Simulation summary

HISS predicts that rhombohedral FeF3 (remark: not the ground state) has a volume of 13.5 A^3/atom. As measured, it has a volume of 12.98 Å³/atom (diffraction).

PBEsol+U gives tetragonal BaLaHf2O5 (space group P4/mmm, #123) a volume of 14.7 A^3/atom.

DFT (PBEsol) gives monoclinic MgLi2SnSSe3 (space group Cm, #8) a volume of 24.2 A^3/atom.

PET-OMat-S (machine-learned potential) gives monoclinic WO3 (space group P2_1/c, #14) (remark: doubtful) a volume of 14.3 A^3/atom. Experimentally, WO3 (P4/nmm) has a volume of 13.83 Å³/atom (diffraction).

SevenNet-l3i5 (machine-learned potential) gives rhombohedral ordered PbS0.6Se0.4 (space group R-3m, #166) a volume of 28.3 A^3/atom.

r2SCAN meta-GGA predicts that tetragonal Ir3Ga2Al (space group P4/mmm, #123) (under biaxial strain of +0.75% in the (001) plane) has a volume of 13.8 A^3/atom.

MACE-MPA-0 (machine-learned potential) gives trigonal Pb4Zn2S3Se3 (space group P3m1, #156) a volume of 31.5 A^3/atom.

r2SCAN+rVV10 predicts that monoclinic SrIn2I4 (space group C2/m, #12) (under biaxial strain of -2.4% in the (010) plane) has a volume of 40.6 A^3/atom.

r2SCAN meta-GGA gives orthorhombic K2AgSb (space group Cmcm, #63) (uniaxial strain ∥ [100]: -2.25%) a volume of 33.7 A^3/atom. In the lab, unstrained K2AgSb (C2221) shows a volume of 33.97 Å³/atom (diffraction).

r2SCAN meta-GGA predicts that triclinic CdAlGaSe3Te (space group P1, #1) has a volume of 27.9 A^3/atom.

Stillinger-Weber (force field) predicts that monoclinic ZnHg5Se2Te4 (space group Cm, #8) (under an applied pressure of 2 GPa) has a volume of 29.5 A^3/atom.

PET-OMat-S+D3(BJ) (machine-learned potential) predicts that Be3Zn5S5Se3 (space group P3m1) has a volume of 18.5 A^3/atom.

SOGGA11 predicts that rhombohedral SrAu2Ga (space group R-3m, #166) has a volume of 25.2 A^3/atom.

GAM gives monoclinic Ga4N3Sb (space group Pm, #6) a volume of 17.5 A^3/atom.

DFT (PBEsol) predicts that Rb2H2Te (space group C2/c) (-0.8% biaxial strain in the (100) plane) has a volume of 29.6 A^3/atom.

vdW-DF-C09 gives monoclinic SO2 (space group P2_1, #4) (under an applied pressure of 1.5 GPa) a volume of 13.7 A^3/atom. In the lab, SO2 (Aea2) at ambient pressure shows a volume of 18.45 Å³/atom (143 K, diffraction).

PET-MAD-S 1.6 (machine-learned potential) predicts that monoclinic NaLiLaYTe4 (space group P2/m, #10) has a volume of 31.5 A^3/atom.

HSE06+D3(BJ) predicts that triclinic AuSeH (space group P-1, #2) has a volume of 19.7 A^3/atom.

HSE06 hybrid DFT predicts that rhombohedral Cd5SSeTe3 (space group R3m, #160) has a volume of 32.0 A^3/atom.

r2SCAN+D3(BJ) predicts that rhombohedral YbOCl (space group R-3m, #166) has a volume of 18.3 A^3/atom.

r2SCAN meta-GGA gives tetragonal PtSe (space group P4_2/mmc, #131) a volume of 21.7 A^3/atom.

r2SCAN meta-GGA gives trigonal Y3PS2 (space group P-3m1, #164) a volume of 21.7 A^3/atom.

PET-OMAD-S (machine-learned potential) gives Nb5V (space group C2/m) a volume of 16.8 A^3/atom.

r2SCAN-L predicts that tetragonal Ru2Al3 (space group I4/mmm, #139) (uniaxial strain ∥ [100]: -2%) has a volume of 13.5 A^3/atom.